Simulation summary

Ba₄Ca₂Si₆O₁₂(CN₂)₃N₂ (space group P1̄, no. 2) by PBE0 => static k value 11.1
InSb₂Se (space group C2/m, no. 12) by r²SCAN, from the Fermi surface => ⟨ħω_p⟩ 2.41 eV
CaTa₂O₆ (space group P3̄1m, no. 162) by HSE06, on the structure from r²SCAN, of the electrons alone, at long wavelengths => birefringence at the HSE06 level 0.298, refractive index n (HSE06) 1.935
β-GaAlO₃ by r2SCAN => atomic volume 9.8 Å^3/atom
c-BAs by HSE06 => theoretical smallest direct band-gap energy E_g,dir 4.11 eV [observed: smallest direct gap = 4.12 eV (zinc blende, 300 K, spectroscopic ellipsometry)]
KYHf2N4 (space group R-3m) by HSE06 => theoretical energy band gap 2.33 eV
BaPbFeNbO₆ (space group Pmn2₁, no. 31) by r2SCAN => mass density 7.38 g cm⁻³, energy relative to competing phases 28 meV/atom, cohesive energy 5.70 eV/atom
RbNbO₂ (space group Pma2, no. 28) by r²SCAN+rVV10 => mass density 3.99 g cm⁻³, energy relative to competing phases 48 meV/atom, cohesive energy 5.63 eV/atom, DOS at E_F 0.21 per eV per atom
LaBiTc2O10 (space group P1) by r²SCAN with independent particles and HSE06's gap, at 589 nm => birefringence Δn at 589 nm for a photon energy below the direct gap 0.051, index of refraction at λ = 589 nm (if hν is below the direct bandgap) 2.31
Ti4V5MnFe14Si8 (space group F-43m) by r2SCAN => mass density 6.93 g cm⁻³, energy relative to competing phases 51 meV/atom, cohesive energy 5.04 eV/atom, DOS at E_F 0.21 per eV per atom
In6Se7 (space group P21/m) by r²SCAN+rVV10 => net magnetic moment μ 0.00 μ_B/atom
La₂Rh₃Ga₉ (space group Cmcm, no. 63) by r2SCAN => mass density 8.25 g cm⁻³, energy relative to competing phases -21 meV/atom, cohesive energy 4.30 eV/atom, DOS at E_F 0.32 per eV per atom